DFT results

Within WC, Mg₃ZnSe₃Te (space group No. 6) is found to have a calculated smallest direct gap of 1.813 eV. Within LDA, NiCd (space group No. 62) is found to have a volume of 13.8 Å³/atom. Experimentally, NiCd (Fd-3m) has a volume of 15.41 Å³/atom (293 K, diffraction). PbMgSSe (space group No. 12) was studied in vdW-DF2 (remark: doubtful), where its mean electron effective mass equals 0.35 m_e. Within PBEsol, InGaBAlP₄ (space group No. 6) is found to have a formation energy of -0.19 eV/atom. Within rev-vdW-DF2, Li4SrSb2 (space group R-3m) (+4.5% shear strain between [1-100] and [0001]) is found to have an energy relative to the unstrained cell of 2.897 meV/atom and a shear stress of 0.868 GPa. Within PBEsol, FeSi2 (space group Fm-3m) (+1% biaxial strain in the (111) plane) is found to have a density of states within about 0.2 eV of the Fermi level of 0.871 states/eV per atom, a mean Fermi velocity of 4.022 10⁵ m/s, an energy relative to the unstrained cell of 1.562 meV/atom and a mean in-plane stress, positive in tension of 2.032 GPa. oxygen difluoride (space group No. 141) (under 2 GPa pressure) was studied in HSE06+D3 (remark: doubtful: two programs disagree under rVV10), where its volume equals 14.2 Å³/atom. Ir2MgAl (space group P4/mmm) was studied in HSE03, where its volume equals 13.9 Å³/atom.